Simulation summary

AsFeNi2O6 (space group R3); MACE-MPA-0 (machine-learned potential) (remark: without LO-TO splitting); highest optical phonon frequency at Γ: 658 1/cm
rhombohedral WS2; r2SCAN+D3(BJ) (remark: without LO-TO splitting); highest optical phonon frequency at Γ: 439 1/cm [expt.: WS2 (P63/mmc): highest zone-centre phonon 438 cm⁻¹ (at 300 K, by infrared reflectance, on a pressed pellet)]
CuPt-ordered Ga2PAs (space group R3m), +3% strain along the [0001] axis, no transverse cell relaxation; GFN1-xTB (tight binding) (remark: without LO-TO splitting); highest optical phonon frequency at Γ: 280 1/cm
Al3NPAs (space group P3m1); GGA-PBEsol (remark: without LO-TO splitting); highest optical phonon frequency at Γ: 662 1/cm
HfSSe (space group P3m1), at 2 GPa; PBE+D3(BJ) (remark: without LO-TO splitting); highest optical phonon frequency at Γ: 313 1/cm
In3GaAs4 (space group P-43m), at the lattice parameters of In3GaP4; GGA-PBEsol (remark: without LO-TO splitting); highest optical phonon frequency at Γ: 274 1/cm
beta-HgS; GGA-PBEsol (remark: without LO-TO splitting); highest optical phonon frequency at Γ: 176 1/cm [expt.: HgS (F-43m): highest zone-centre phonon 177 cm⁻¹ (film, optical spectra)]
KSr2AsI2 (space group P-6m2), at the lattice parameters of RbSr2AsI2; GGA-PBE (remark: without LO-TO splitting); highest optical phonon frequency at Γ: 166 1/cm